Calculated properties

PET-OMAD-S (machine-learned potential) run on TiSi2N4 (Cc) finished: formation energy = -1.2 eV per atom
DFT-r2SCAN run on anti-CdCl2-type Cs2O (R-3m, no. 166), at 1.5 GPa finished: lattice constant a = 4.119 Å, lattice constant c = 18.93 Å, density = 5.048 g/cm³, mean distance to the nearest neighbour = 2.819 Å, shortest distance from O to its first shell of neighbours = 2.819 Å, longest distance from O to its first shell of neighbours = 2.819 Å [measured: Cs2O (R-3m) at ambient pressure: a = 4.256, c = 18.99 Å (X-ray powder diffraction); Cs2O (anti-CdCl2 type, R-3m) at ambient pressure: density = 4.6 g/cm³ (powder, directly observed, not X-ray density)]
DFT-PBE run on stannite-type Cu2S4SnZn finished: energy relative to the Pmn21 structure = -6.44 meV/atom
HSE06@PBE run on BeS2Zn (P3m1, no. 156) finished: theoretical band gap = 4.2 eV